Computed values

* cubic magnesium silicide, on the r2SCAN structure: DFT-HSE06 (remark: on the structure from r²SCAN, of the electrons alone, at long wavelengths) refractive index (RI) 3.59, n$_{max}$ − n$_{min}$ 0.000 [lab value: refractive index = 4 (at 550 nm, approximate value)]
* spinel zinc gallate in #227: DFT-r2SCAN (remark: of the electrons alone, at long wavelengths) refractive index (RI) 1.96, n$_{max}$ − n$_{min}$ 0.000 [lab value: refractive index = 2.074 (spinel, single crystal, at 300 nm, ellipsometry)]
* cubic barium zirconate in #221: HSE06+D3 (remark: of the electrons alone, at long wavelengths) refractive index (RI) 2.06, n$_{max}$ − n$_{min}$ 0.000
* rock salt ytterbium monosulfide: HSE06+D3 (remark: of the electrons alone, at long wavelengths) refractive index (RI) 2.69, n$_{max}$ − n$_{min}$ 0.000
* orthorhombic BaTm$_2$CuO$_5$ in #62: HSEsol (remark: of the electrons alone, at long wavelengths) refractive index (RI) 2.06, n$_{max}$ − n$_{min}$ 0.0565
* cubic sodium chlorate in #198: r2SCANh (remark: of the electrons alone, at long wavelengths) refractive index (RI) 1.51, n$_{max}$ − n$_{min}$ 0.000 [lab value: refractive index = 1.5151 (G0_3, at 589 nm)]
* thenardite (sodium sulfate): PBE0 (remark: of the electrons alone, at long wavelengths) refractive index (RI) 1.46, n$_{max}$ − n$_{min}$ 0.0147 [lab value: refractive index = 1.484 (orthorhombic), size of the birefringence = 0.015 (thenardite, single crystal, at 589 nm)]
* celestite (strontium sulfate): DFT-PBEsol (remark: of the electrons alone, at long wavelengths) refractive index (RI) 1.69, n$_{max}$ − n$_{min}$ 0.0129 [lab value: refractive index = 1.622 (celestine), size of the birefringence = 0.009 (celestite, single crystal, at 589 nm)]
* aragonite calcium carbonate in #62: DFT-PBE (remark: of the electrons alone, at long wavelengths) refractive index (RI) 1.69, n$_{max}$ − n$_{min}$ 0.174 [lab value: refractive index = 1.63 (aragonite, at 589 nm, single value), size of the birefringence = 0.15 (aragonite, single crystal, at 589 nm)]
* orthorhombic lanthanum gallate in #62: revPBE (remark: of the electrons alone, at long wavelengths) refractive index (RI) 2.25, n$_{max}$ − n$_{min}$ 0.0284
* rhombohedral neodymium aluminate: r2SCAN+D3 (remark: of the electrons alone, at long wavelengths) refractive index (RI) 2.06, n$_{max}$ − n$_{min}$ 0.0271
* CuB2O4 in I-42d, on the r2SCAN structure: r2SCAN with independent particles and r2SCAN's gap (remark: at long wavelengths) refractive index (RI) 1.93, n$_{max}$ − n$_{min}$ 0.0767 [lab value: refractive index = 1.75 (at 589 nm), size of the birefringence = 0.0031 (at 800 nm, 293 K, static birefringence at the 1.55 eV probe energy)]
* monoclinic europium(III) tungstate in #15: B3LYP (remark: of the electrons alone, at long wavelengths) refractive index (RI) 1.93, n$_{max}$ − n$_{min}$ 0.0484
* rock salt sodium fluoride in #225: r2SCANh (remark: of the electrons alone, at long wavelengths) refractive index (RI) 1.34, n$_{max}$ − n$_{min}$ 0.000 [lab value: refractive index = 1.327 (villiaumite, at 589 nm)]
* PbF2 in Fm-3m, on the r2SCAN structure: r2SCAN with independent particles and G0W0's gap, at long wavelengths refractive index (RI) 1.73, n$_{max}$ − n$_{min}$ 0.000 [lab value: refractive index = 1.8155 (β, at 404.656 nm, 291.65 K)]
* CTGS (CTGS): HSE06+D3 (remark: of the electrons alone, at long wavelengths) refractive index (RI) 1.77, n$_{max}$ − n$_{min}$ 0.0613
* ZrSiO4 in I41/amd: PBE0 (remark: of the electrons alone, at long wavelengths) refractive index (RI) 1.91, n$_{max}$ − n$_{min}$ 0.0546 [lab value: refractive index = 1.92 (zircon, visible light), size of the birefringence = 0.059 (zircon, at 589 nm, high type)]
* cubic SrF2 in Fm-3m: HSEsol (remark: of the electrons alone, at long wavelengths) refractive index (RI) 1.46, n$_{max}$ − n$_{min}$ 0.000 [lab value: refractive index = 1.438 (at 589 nm, 298 K)]
* CdCl2-type cobalt chloride: PBEsol+U (remark: of the electrons alone, at long wavelengths, on the crystal relaxed again in that, with a U of 3.32 eV on Co; relaxed again to a c axis 7% longer than its ground state's) refractive index (RI) 1.90, n$_{max}$ − n$_{min}$ 0.329 [lab value: refractive index = 1.51 (at 630 nm)]
* MgTa2O6 in P42/mnm: PBE0 (remark: of the electrons alone, at long wavelengths) refractive index (RI) 2.08, n$_{max}$ − n$_{min}$ 0.0900 [lab value: refractive index = 2.18 (along c, direct focusing in a polarizing microscope)]
* B1 rubidium chloride: HSE06+D3 (remark: of the electrons alone, at long wavelengths) refractive index (RI) 1.51, n$_{max}$ − n$_{min}$ 0.000 [lab value: refractive index = 1.4936 (cubic, at 589 nm)]
* monoclinic Sr$_2$InNbO$_6$ in #14: DFT-HSE06 (remark: of the electrons alone, at long wavelengths) refractive index (RI) 2.02, n$_{max}$ − n$_{min}$ 0.00805
* wurtzite CdSe in P63mc: DFT-PBE (remark: of the electrons alone, at long wavelengths) refractive index (RI) 2.79, n$_{max}$ − n$_{min}$ 0.0102 [lab value: refractive index = 2.5 (300 K), size of the birefringence = 0.019 (single crystal, positive (ne > no))]
* tetragonal zirconia in #137, on the r2SCAN structure: r2SCAN with independent particles and r2SCAN's gap, at 589 nm refractive index (RI) 2.32, n$_{max}$ − n$_{min}$ 0.131 [lab value: ZrO2 (baddeleyite, P21/c): size of the birefringence = 0.07 (single crystal, at 589 nm); ZrO2 (tetragonal, P42/nmc): refractive index = 2.05 (film, visible region, approximate)]